DFT results

NaMgHgSb (F-43m)
functional: PBEsol
volume per atom: 23.4 Å³ per atom

ScPt2Zn3 (P6/mmm)
functional: PBEsol
volume per atom: 15.9 Å³ per atom

MoAl2 (Cmmm)
functional: HSE12s
volume per atom: 14.9 Å³ per atom

zinc monoxide (I4cm), biaxially strained by -3% in the (110) plane
functional: PBEsol
volume per atom: 12.8 Å³ per atom
experiment: unstrained ZnO (P63mc): volume = 11.90 Å³/atom (293 K, diffraction)

ordered Si0.5Ge0.5 (P63mc), biaxially strained by +0.5% in the (10-10) plane
functional: GFN1-xTB (tight binding)
volume per atom: 23.3 Å³ per atom

Au2AgAl (R-3m)
functional: PBEsol
volume per atom: 16.6 Å³ per atom

In3N2P (I-4m2)
functional: PBEsol
volume per atom: 18.4 Å³ per atom

orthorhombic silicon(IV) selenide (Ibam), at a pressure of 0.5 GPa
functional: PET-MAD-S 1.6+D3(BJ) (machine-learned potential)
volume per atom: 27.1 Å³ per atom
experiment: SiSe2 (Ibam) at ambient pressure: volume = 28.25 Å³/atom (diffraction)

Ga5AlN4Sb2 (Pmm2)
functional: HSE06
volume per atom: 15.5 Å³ per atom

CdZn3W4O16 (P2)
functional: PBEsol
volume per atom: 11.3 Å³ per atom

ScAg5 (F-43m)
functional: HSE06
volume per atom: 19.1 Å³ per atom

ordered InP0.8Sb0.2 (Cm), uniaxial strain ε = +3% along [100]
functional: GFN1-xTB (tight binding)
volume per atom: 28.1 Å³ per atom